Calculated properties

compound  symmetry  case  functional  result  experimental value
Ti3Hf2C2N3  Imm2  -  DFT-PBE  average DOS within approximately ±0.2 eV of the Fermi level 0.348 states/eV per atom  -
iron palladium (FePd)  R-3m  -3% isotropic strain within the (10-10) plane  DFT-PBE  average DOS within approximately ±0.2 eV of the Fermi level 0.948 states/eV per atom; average Fermi velocity 3.624 10⁵ m/s; spin polarisation of the electronic states near the Fermi level -72.00 %; maximum site-projected spin moment 2.978 Bohr magnetons; strain energy 23.02 meV per atom; average in-plane stress (tensile positive) -9.004 GPa  unstrained FePd (P4/mmm): ordered moment = 3.01 μB (powder, for Fe, neutron diffraction at room temperature)
NiSBr  -  2D sheet  DFT-PBEsol  average DOS within approximately ±0.2 eV of the Fermi level 0.643 states/eV per atom  -
TiTaC2  R-3m  -3% biaxial strain in the (0001) plane  DFT-PBE  average DOS within approximately ±0.2 eV of the Fermi level 0.287 states/eV per atom; average Fermi velocity 7.066 10⁵ m/s  -